compound & symmetry & system & functional & remark & result & experiment \\
\hline
V$_{2}$P & Pnma & - & r2SCAN & - & magnetization M 0.00 μB/atom & - \\
CdZnSn$_{2}$Sb$_{4}$ & I-4 & - & HSE06+D3 & - & formation energy per atom -0.02 eV per atom & - \\
Ca$_{2}$P$_{2}$Se$_{6}$ & P2$_{1}$/c & - & HSE06 & - & calculated band gap 3.14 eV & - \\
(20-1) GeAsTe$_{3}$ surface & P2$_{1}$/m & - & r2SCAN+rVV10 & - & surface formation energy 0.28 J/m² & - \\
antiperovskite Yb3SnO & Pm-3m & - & r2SCAN & - & magnetization M 0.00 μB/atom & - \\
full-Heusler Ni$_{2}$HfSn & - & - & PBEsol & - & volumetric mass density 11.56 g cm⁻³; E$_{compound}$ − E$_{competing}$ phases 45 meV per atom; Fermi-level density of states 0.50 per eV per atom & density = 11.35 g/cm³ (AlCu2Mn type, powder, X-ray density) \\
Zr$_{3}$TlO & Cmcm & - & the Boltzmann equation for a metal (on r2SCAN's electron-phonon coupling, with PBEsol's spin-orbit correction) & - & r2SCAN electron mean free path at 300 K, including any spin-orbit correction 3.1 nm; phonon-limited electrical resistivity at 300 K (r2SCAN, including any spin-orbit correction) 73.99 uOhm cm; ρ(300 K) for 8 nm × 8 nm wire (r2SCAN, SOC-corrected where applicable) 48.2 uOhm cm; r2SCAN Drude scattering time τ of electrons at 300 K, including any SOC correction 7.6 fs; resistivity anisotropy ρ$_{max}$/ρ$_{min}$ 3.78; phonon contribution to the resistivity at T = 300 K along the best-conducting axis 38.59 uOhm cm & - \\
CaZn$_{2}$As$_{2}$ & P-3m1 & - & HSE06 & - & lattice thermal conductivity (LTC) along the highest-LTC direction, HSE06-BTE, 300 K 4.89 W/(m·K) & - \\
Ba$_{2}$Zn$_{3}$As$_{2}$O$_{2}$ & I4/mmm & - & HISS & - & calculated E$_{g}$ (HISS) 1.30 eV; calculated difference between the lowest direct and fundamental band gaps (E$_{dir}$ − E$_{g}$) in HISS 0.08 eV & - \\
trigonal BaSi2 & P-3m1 & - & r2SCAN with the coupling to phonons & - & r2SCAN electronic specific heat coefficient γ, including any spin-orbit correction 2.67 mJ/(mol K²) & - \\
ThOTe & P4/nmm & - & r2SCAN+rVV10 & - & magnetization M 0.00 μB/atom & - \\
AuScS$_{2}$ & P6$_{3}$/mmc & - & HSE06 & - & calculated E$_{g}$ (direct) 2.14 eV; calculated E$_{gap}$ with SO coupling 1.82 eV & - \\
FeOsSi2 & P21 & - & r2SCAN & - & incompressibility 224 GPa & - \\
Pb$_{2}$TeSe & R-3m & carriers: holes, per-atom: 0.1 & r2SCAN & - & r2SCAN superconducting transition temperature at a doping of 0.1 holes per atom 2.1 K; T$_{c}$ (anisotropic, r2SCAN, 0.1 holes/atom) 2.3 K; λ (r2SCAN, 0.1 holes/atom) 0.62; r2SCAN ω$_{ln}$ for hole doping of 0.1 per atom 7.4 meV & - \\
3R-MoTe$_{2}$ & R3m & temperature: 900, bands: hse06, carriers: holes, doping: 19 & r2SCAN's bands fitted to HSE06's (with spin-orbit coupling) & - & band-gap energy of the bands employed, from HSE06 with spin-orbit coupling (SOC) 1.18 eV & - \\
Pb$_{2}$OF$_{2}$ & P4$_{2}$/nmc & gap: HSE06, wavelength: 589, thickness: 500 & r2SCAN with spin-orbit coupling, by independent particles and with the shift to HSE06's gap, where absorption reaches 1 per μm & by direct transitions alone, 0.20 eV above the indirect gap & threshold energy hν for an absorption coefficient of 1 per μm including the spin-orbit interaction 3.90 eV & - \\
TeSe$_{4}$ & Cc & - & HSE06 with spin-orbit coupling where it matters, averaged at 300 K & - & avg. m$_{h}$* at the HSE06 level 0.86 m₀ & - \\
AgAlSiTe$_{4}$ & I-4 & - & r2SCAN+rVV10 & - & volumetric mass density 5.26 g cm⁻³; E$_{compound}$ − E$_{competing}$ phases -7 meV per atom; atomization energy per atom 3.38 eV per atom & - \\
HfZr4N5 & I4/m & - & r2SCAN & - & logarithmic moment ω$_{log}$ of the Eliashberg spectral function at the r2SCAN level 28.3 meV; intrinsic London penetration depth calculated with r²SCAN 34 nm; clean-limit coherence length (r2SCAN) 52 nm; relative spread of the superconducting gap Δ$_{k}$ across the Fermi surface in r2SCAN 45 %; λ⟨ω²⟩ (r2SCAN) 1206 meV² & - \\
Gd$_{2}$W$_{4}$O$_{15}$ & P-1 & - & r2SCAN+U+rVV10 & the magnetic order is undecided & maximum local magnetic moment 6.85 Bohr magnetons; magnetization 0.54 T; min(E$_{non}$-FM) − E$_{FM}$ 0.0 meV per magnetic atom & - \\
Ti4TaC4 & I4/m & - & linear response in r2SCAN & - & λ$_{e}$-ph 0.47 & - \\
α-MnMoO$_{4}$ & - & - & r2SCAN+U+rVV10, with HSE06's ε∞ & - & highest Γ-point phonon frequency including LO–TO splitting 995 cm⁻¹; zero-frequency birefringence 0.097 & - \\
K$_{3}$VO$_{4}$ & P2$_{1}$3 & - & HSE06 with spin-orbit coupling & - & calculated band gap 5.74 eV & - \\
Zr$_{8}$C$_{3}$O$_{2}$ & C2/m & - & r2SCAN & - & volumetric mass density 6.61 g cm⁻³; E$_{compound}$ − E$_{competing}$ phases 75 meV per atom; atomization energy per atom 7.04 eV per atom; Fermi-level density of states 0.50 per eV per atom & - \\
eta-Hf3N2 & R-3m & - & r2SCAN & - & shear modulus G 151 GPa; E-modulus 370 GPa & - \\
(112) Tm$_{2}$CdIn$_{5}$ surface & P4/mmm & - & r2SCAN & - & WF 3.99 eV & - \\
CuAlTe2 & I-42d & - & Boltzmann equation in r2SCAN & - & wave-like tunneling fraction of the lattice thermal conductivity at 300 K from the Boltzmann transport equation with r2SCAN 1.00 %; max-to-min anisotropy ratio of the phonon thermal conductivity at 300 K from r²SCAN BTE calculations 1.01; worst-direction phonon thermal conductivity k$_{ph}$ at 300 K (Boltzmann transport, r2SCAN) 9.76 W/(m·K); r2SCAN Boltzmann-equation mean phonon linewidth relative to frequency at 300 K 1.10 %; mean phonon thermal conductivity at 300 K calculated with the r2SCAN functional 9.8 W/(m·K) & thermal conductivity = 5.6 W/(m K) (300 K, less the electrons' part) \\
Os$_{3}$Sn$_{7}$ & Im-3m & - & r2SCAN & - & calculated band gap 0.00 eV & - \\
MgSnO$_{3}$ & R3c & - & HSE06 & - & calculated E$_{g}$ (direct) 4.26 eV; calculated E$_{gap}$ with SO coupling 4.14 eV & MgSnO3 (phase not stated): optical gap = 3.38 eV (film, direct allowed, spray-deposited from 1:1 Mg:Sn solution, annealed at 500 C, Tauc plot) \\
zinc-blende MnN & F-43m & - & PBEsol & - & magnetization M 0.00 μB/atom & - \\
SrMg2Sb2 & P-3m1 & - & HSE06 & - & calculated E$_{g}$ (direct) 2.18 eV & - \\
delta′-Ti$_{2}$N & - & - & r2SCAN & - & width of the photon-energy range with indefinite permittivity 0.00 eV; C* (CIE L*C*h) 1; lightness L* 78; redness (a*) 0.00; color coordinate b* 1; smallest eigenvalue of the plasma frequency tensor 2.72 eV & - \\